Simulation summary

Ba₃Sc₂WO₉ (space group P-3m1, trigonal); r²SCAN (remark: without LO-TO splitting); ω_max(Γ): 816 1/cm
SrMn(SeO₃)₂ (space group P2₁/c, monoclinic); r²SCAN+U (remark: without LO-TO splitting); ω_max(Γ): 820 1/cm
FeU2S5 (space group C2/c); r²SCAN (remark: without LO-TO splitting); ω_max(Γ): 333 1/cm
ZrNi2 (space group Fd-3m); r²SCAN (remark: has imaginary modes; without LO-TO splitting); ω_max(Γ): 333 1/cm
CoZrF6 (space group R-3m); r²SCAN+U (remark: has imaginary modes; without LO-TO splitting); ω_max(Γ): 660 1/cm
NdFe3(BO3)4 (space group R32); r²SCAN+U (remark: without LO-TO splitting); ω_max(Γ): 1305 1/cm; vs experiment: highest zone-centre phonon = 1302 cm⁻¹ (powder, IR absorption in KBr)
CaSn(AsO₄)₂ (space group C2/m, monoclinic); r²SCAN (remark: has imaginary modes; without LO-TO splitting); ω_max(Γ): 946 1/cm
MnGe2O6 (space group P42/mnm); r²SCAN+U (remark: without LO-TO splitting); ω_max(Γ): 830 1/cm
CsTbS₂ (space group R-3m, rhombohedral); r²SCAN+rVV10 (remark: without LO-TO splitting); ω_max(Γ): 278 1/cm
WMoTeSe₃ (space group P-6m2, hexagonal); r²SCAN+rVV10 (remark: without LO-TO splitting); ω_max(Γ): 349 1/cm
Mn₇Pd₉ (space group I4/mmm, tetragonal); r²SCAN (remark: without LO-TO splitting); ω_max(Γ): 231 1/cm
Ga4GeS7 (space group Pc); r²SCAN (remark: without LO-TO splitting); ω_max(Γ): 411 1/cm
Sr₂ZnPN (space group P2₁/m, monoclinic); r²SCAN (remark: without LO-TO splitting); ω_max(Γ): 594 1/cm
SrZnSn (space group P63/mmc); r²SCAN (remark: without LO-TO splitting); ω_max(Γ): 193 1/cm
SiAs₄Se₈ (space group F-43m, cubic); r²SCAN+rVV10 (remark: without LO-TO splitting); ω_max(Γ): 381 1/cm
InNbF₆ (space group Fm-3m, cubic); r²SCAN (remark: has imaginary modes; without LO-TO splitting); ω_max(Γ): 667 1/cm
CaIn₂SnTe₄ (space group P2/m, monoclinic); r²SCAN+rVV10 (remark: without LO-TO splitting); ω_max(Γ): 187 1/cm
rubidium calcium carbonate fluoride (space group P-62m, hexagonal); r²SCAN (remark: without LO-TO splitting); ω_max(Γ): 1498 1/cm
Bi2MnTiO6 (space group Pm); r²SCAN+U (remark: has imaginary modes; without LO-TO splitting); ω_max(Γ): 726 1/cm
C₂₀H₂₀MnN₂O₈ (space group P-1, triclinic); r²SCAN+rVV10 (remark: without LO-TO splitting); ω_max(Γ): 3490 1/cm
Hf₂Ag (space group I4/mmm, tetragonal); r²SCAN (remark: without LO-TO splitting); ω_max(Γ): 162 1/cm
CaMg₁₄NiO₁₆ (space group Pmmm, orthorhombic); r²SCAN+U (remark: without LO-TO splitting); ω_max(Γ): 661 1/cm
CoPt₈ (space group I4/mmm, tetragonal); r²SCAN (remark: without LO-TO splitting); ω_max(Γ): 188 1/cm
Cs3(NH3)4F3 (space group I-43d); r²SCAN (remark: without LO-TO splitting); ω_max(Γ): 3436 1/cm
SbAsSe₃ (space group P2₁/m, monoclinic); r²SCAN+rVV10 (remark: has imaginary modes; without LO-TO splitting); ω_max(Γ): 249 1/cm
Ba5Ru2O9Br2 (space group P63/mmc); r²SCAN (remark: without LO-TO splitting); ω_max(Γ): 762 1/cm
MnSb₄Se₇ (space group C2/m, monoclinic); r²SCAN+rVV10 (remark: has imaginary modes; without LO-TO splitting); ω_max(Γ): 227 1/cm
rock salt yttrium nitride; r²SCAN (remark: without LO-TO splitting); ω_max(Γ): 197 1/cm
Cd5(BO3)3F (space group Cm); r²SCAN (remark: without LO-TO splitting); ω_max(Γ): 1338 1/cm
Ca3SiO (space group Pm-3m); r²SCAN (remark: has imaginary modes; without LO-TO splitting); ω_max(Γ): 353 1/cm
YNiGe₃ (space group Cmmm, orthorhombic); r²SCAN (remark: without LO-TO splitting); ω_max(Γ): 310 1/cm
claudetite II (As2O3) (space group P21/c); r²SCAN+rVV10 (remark: without LO-TO splitting); ω_max(Γ): 828 1/cm; vs experiment: highest zone-centre phonon = 814 cm⁻¹ (Raman)